First-principles data

At the HSE06@PBE level, a sheet of ordered HfS0.5Se1.5 shows a computed energy band gap of 1.3 eV.

According to PET-OMat-S (machine-learned potential), ZrCr2Nb2N5 (zirconium chromium niobium nitride) (Imm2, No. 44) (remark: not the ground state) has a volume of 10 A^3/atom.

According to DFT-PBE, a sheet of TaWS2Se2 (in-plane εxx = εyy = +1.5%) has a DOS within ~0.2 eV of EF of 0.451 states/eV per atom.

According to DFT (r2SCAN), WTaSe2Te2 (P3m1, No. 156) (remark: doubtful: it includes the strain energy of another functional's geometry) has a formation energy from the elements of -0.5 eV per atom.

As measured, CaS (Fm-3m) has a band gap of 4.4 eV (indirect). At the DFT-PBE level, rock-salt CaS (Fm-3m, No. 225) shows a computed energy band gap of 2.4 eV.

Measurements on unstrained GaAs (F-43m) find a volume of 22.59 Å³/atom (diffraction). According to Tersoff (force field), wurtzite GaAs (P63mc) (+1.2% biaxial strain in the (0001) plane) has a volume of 23 A^3/atom.

According to DFT-PBE, HfTaC2 (hafnium tantalum carbide) (Pm, No. 6) (+3% [001]/[010] shear strain) has a computed energy band gap of 0.0 eV.

According to DFT-PBEsol, ordered CdS0.5Se0.5 (P3m1, No. 156) (P3m1 ordering, 17% unlike pairs) has a crystallographic density Dx of 5.306 g/cm³, an avg. NN distance rNN of 2.561 Å, a cell length a of 4.205 Å and a lattice parameter c of 20.59 Å.

In the lab, FeB (Pnma) shows an ordered moment of 1.1 μB (for Fe, 4 K, magnetisation). According to revTPSS, beta-FeB has a DOS within ~0.2 eV of EF of 0.786 states/eV per atom, a spin polarization near the Fermi level of -57.82 % and a maximum atom-resolved spin moment of 1.329 Bohr magnetons.

At the DFT-PBE level, GaAlO3 (gallium aluminum oxide) (Pmn21, No. 31) ((001) plane strained biaxially by +1%, remaining dimensions unchanged) (remark: doubtful) shows a hole conductivity effective mass (directional harmonic mean) of 2.850 m_e.

According to PET-OMAD-S (machine-learned potential), GaAl2As3 (P3m1) has a volume of 23 A^3/atom.

At the DFT-PBE level, PbSi3C2Ge2 (Amm2, No. 38) (remark: doubtful: it includes the strain energy of another functional's geometry) shows a formation energy from the elements of 0.5 eV per atom.

At the r2SCAN+D4+SOC level, Cs2RbI3 (cesium rubidium iodide) (I4/mmm, No. 139) (remark: doubtful: it includes the strain energy of another functional's geometry) shows a formation energy from the elements of -1.9 eV per atom.

According to MACE-MPA-0 (machine-learned potential), K3NbO8 (potassium niobium oxide) (I-42m, No. 121) has a volume of 16 A^3/atom.

Experimentally, Sn (Fd-3m) has a volume of 34.19 Å³/atom (diffraction). According to DFT-PBEsol, alpha-Sn (Fd-3m, No. 227) has a volume of 35 A^3/atom.

According to SCAN, the Au-Fe compound AuFe (R-3m, No. 166) has a net magnetic moment μ of 1.5 μB per atom.

According to PET-OMAD-S (machine-learned potential), ordered Cs0.5Rb0.5Au (Fm-3m, No. 225) has a volume of 34 A^3/atom.

In the lab, unstrained Cu2FeSnS4 (stannite, I-42m) shows a density of 4.4 g/cm³ (average for mineral). According to DFT (LDA), Cu2FeSnS4 (copper iron tin sulfide) (Fmm2, No. 42) ((100)-plane biaxial strain: +4.5%) has a cell length a of 7.171 Å, a unit cell dimension b of 7.877 Å, a lattice parameter c of 10.86 Å, a crystallographic density Dx of 4.653 g/cm³, an avg. NN distance rNN of 2.270 Å and a smallest first-neighbour distance of copper of 2.275 Å.

At the PBE+D3(BJ) level, AlB5N3P3 (Cm, No. 8) ((001)-plane biaxial strain: -2.4%) shows a volume of 11 A^3/atom.

Experimentally, unstrained GeO2 (rutile, P42/mnm) has a band gap of 4.68 eV (10 K, optical absorption). According to HSE06@PBE, rutile GeO2 (P42/mnm, No. 136) ((001)-plane biaxial strain: -1.5%) has a computed smallest direct gap of 3.106 eV.

According to PBE+U, FeNi2TeO6 (R3, No. 146) has a cell length a of 5.232 Å and a lattice parameter c of 14.10 Å.

According to DFT-PBE, CrCTe (Pmn21) (+1% biaxial strain in the (010) plane) has a net magnetic moment μ of 0.7 μB per atom.

According to optB88-vdW, In2Ga2N3As (P3m1) (at 4 GPa) (remark: doubtful: the k-mesh, or the interpolation on it, may be too coarse) has a DOS within ~0.2 eV of EF of 0.204 states/eV per atom.

According to DFT-PBE, Zr2CN (R-3m, No. 166) ((0001)-plane biaxial strain: -1.5%) has a DOS within ~0.2 eV of EF of 0.254 states/eV per atom and an average vF of 8.122 10⁵ m/s.